Computed values

r2SCAN+D3(BJ) predicts that MgCdZn2S4 in I-4 has an atomic volume of 21.3 Å^3/atom.
HSE gives AlInGa2S4Se2 in P1 an atomic volume of 24.4 Å^3/atom.
Experimentally, Co2Mn3O8 (Pmn21) has a volume of 10.16 Å³/atom (diffraction). BEEF-vdW predicts that Co2Mn3O8 in P6_3mc (remark: not the ground state) has an atomic volume of 10.0 Å^3/atom.
As measured, Ca4Al6O13 (I-43m) has a volume of 15.12 Å³/atom (diffraction). HSE predicts that sodalite-type tetracalcium trialuminate has an atomic volume of 14.8 Å^3/atom.
As measured, Ag2ZnSiO4 (Pc) has a volume of 12.98 Å³/atom (diffraction). HSE12 gives Ag2ZnSiO4 in Pc an atomic volume of 13.1 Å^3/atom.
rev-vdW-DF2 predicts that Sn3Ge6Si in R3m has an atomic volume of 27.3 Å^3/atom.
In the lab, Ca2SiO4 (P21/c) shows a volume of 12.36 Å³/atom (diffraction). MACE-MPA-0 (machine-learned potential) predicts that dicalcium silicate in C2/c has an atomic volume of 14.1 Å^3/atom.
HSE predicts that MgAg2SnSe4 in P-42m has an atomic volume of 27.6 Å^3/atom.
MACE-MPA-0 (machine-learned potential) predicts that Mg6NiPtPd4 in I4/mmm (uniaxially strained by +1.6% along [001]) (remark: doubtful: it relaxed to a cell whose proportions differ from the given one's by over 8%) has an atomic volume of 15.8 Å^3/atom.
LDA gives Rh2ZnAl in P4/mmm an atomic volume of 12.8 Å^3/atom.
LDA predicts that ZrPtS3Te in P3m1 has an atomic volume of 21.2 Å^3/atom.
GGA-PBEsol gives Nb6AlSn in Pm-3 an atomic volume of 17.6 Å^3/atom.